DFT results

Mo2C (space group Pnnm)
functional: DFT (PBEsol)
volume per atom: 12 Å3/atom

rhombohedral Ga₃AlN₄ (space group R3m, #160), +1.6% uniaxial strain along [11-20]
functional: hybrid DFT (HSE06)
volume per atom: 11 Å3/atom

tetragonal TaNbNi₂ (space group P4/mmm, #123)
functional: DFT (PBEsol)
K0: 217 GPa

cubic NaMgRhH₆ (space group F4̄3m, #216)
functional: DFT (PBEsol)
me*: 0.48 mₑ

4H-SnS₂, +1.5% shear strain between [1-100] and [11-20]
functional: r2SCAN+D3(BJ)
E_strain: 0.808 meV per atom
τ: 0.747 GPa

CuCl3 (space group C2/m), -3.6% uniaxial strain along [001], other dimensions held
functional: HSE06+D3(BJ)
maximum site-projected spin moment: 0.774 Bohr magnetons

triclinic Ca₂Si₃GeO₁₀ (space group P1̄, #2)
functional: DFT (r2SCAN)
me*: 0.49 mₑ

orthorhombic HfZrGe₂O₈ (space group Cmmm, #65)
functional: DFT (PBEsol)
harmonic average of the effective mass of holes over crystal directions: 1.703 mₑ
shear modulus (VRH average): 110.8 GPa
E_VRH: 284.9 GPa
Poisson's ratio (Hill): 0.285
longitudinal wave velocity of the polycrystalline aggregate: 7.367 km s⁻¹

AgIn2PSe2 (space group I-4m2)
functional: CAM-B3LYP
calculated direct band gap: 3.489 eV

SiPb (space group Ibam), on the lattice of SiSn
functional: hybrid DFT (HSE06)
calculated band gap: 0.0 eV

cubic ZnO₂ (space group Pa3̄, #205)
functional: PBEsol+D3(BJ)
formation energy per atom: -1.1 eV per atom
expt.: formation enthalpy -300 kJ/mol

tetragonal LaYCuZn (space group P4mm, #99), on the lattice of LaYAuZn
functional: LAK
calculated band gap: 0.0 eV

tetragonal Hf₂VPd₂ (space group I4/mmm, #139)
functional: DFT (PBEsol)
volume per atom: 17 Å3/atom

trigonal HfNb₂Au₉ (space group P3̄m1, #164), on the lattice of Nb2VAu9
functional: DFT (r2SCAN)
remark: doubtful: a missing or small moment may come from starting with too little spin, or none; without LO-TO splitting
top zone-centre optical mode: 149 cm⁻¹

orthorhombic In₃BP₂Sb₂ (space group Pmm2, #25)
functional: DFT (PBEsol)
formation energy per atom: 0.2 eV per atom

hexagonal WRu₃ (space group P6₃/mmc, #194)
functional: hybrid DFT (HSE06)
volume per atom: 14 Å3/atom

orthorhombic LiGaSeS (space group I2₁2₁2₁, #24), +0.75% biaxial strain in the (001) plane
functional: HSEsol
volume per atom: 21 Å3/atom

orthorhombic CaCu₂ (space group Imma, #74)
functional: r2SCAN+D3(BJ)
electronic density of states near the Fermi level (within about 0.2 eV): 0.368 states/eV per atom

hexagonal Nb₄Ag₃ (space group P6/mmm, #191)
functional: hybrid DFT (HSE06)
volume per atom: 18 Å3/atom

tetragonal Mo₂RuIr₅Al₄ (space group I4/mmm, #139), -0.8% uniaxial strain along [100]
functional: r2SCAN+SOC
electronic density of states near the Fermi level (within about 0.4 eV): 0.293 states/eV per atom

orthorhombic CsRbLi₂Hg₂Te₄ (space group Cmm2, #35)
functional: PET-MAD-S 1.6 (machine-learned potential)
volume per atom: 36 Å3/atom

BaSrAuGa (space group R3m), on the lattice of BaSrIrGa
functional: DFT (PBEsol)
calculated band gap: 0.0 eV

2H-WSe₂ (space group P6₃/mmc, #194), +1% uniaxial strain along [11-20]
functional: r2SCAN+D3(BJ)
volume per atom: 21 Å3/atom
expt.: unstrained WSe2 (P63/mmc): volume 20.15 Å³/atom (diffraction)

cubic ScCdNi₄ (space group F4̄3m, #216), on the lattice of ScMnNi4
functional: DFT (PBEsol)
remark: without LO-TO splitting
top zone-centre optical mode: 390 cm⁻¹

In4S4TeSe (space group C2/m)
functional: r2SCAN+rVV10
calculated direct band gap: 0.423 eV

tetragonal AgZn₂InO₄ (space group I4̄2m, #121)
functional: DFT (PBEsol)
lowest ω_opt(Γ) (< 0 if imaginary): 36.55 cm⁻¹

orthorhombic TiMo₃ (space group Cmcm, #63), on the lattice of TiV3
functional: DFT (r2SCAN)
room-temperature resistivity: 6 uOhm cm

rhombohedral In₃Ga₅P₂As₆ (space group R3m, #160), +1.6% biaxial strain in the (0001) plane, other dimensions held
functional: CAM-B3LYP
calculated band gap: 2.7 eV

orthorhombic TiWIrAl₃ (space group Amm2, #38)
functional: hybrid DFT (HSE06)
calculated band gap: 0.0 eV

tetragonal MgSc₂GeN₄ (space group I4̄2m, #121), on the lattice of MgSc2SiN4
functional: r2SCAN+D3(BJ)
lowest ω_opt(Γ) (< 0 if imaginary): 237.9 cm⁻¹
ε∞ (isotropic average): 5.473
isotropically averaged refractive index n(λ → ∞): 2.340
birefringence (ne − no): 0.028

rhombohedral Ti₂CoAl₃ (space group R3̄m, #166)
functional: DFT (PBEsol)
electronic density of states near the Fermi level (within about 0.2 eV): 1.044 states/eV per atom

hexagonal BaF₂ (space group P6̄2m, #189)
functional: hybrid DFT (HSE06)
calculated direct band gap: 8.416 eV
expt.: BaF2 (fluorite, Fm-3m): smallest direct gap 11.0 eV (single crystal, Γ15-Γ1 interband transition, above exciton peak, reflection spectra)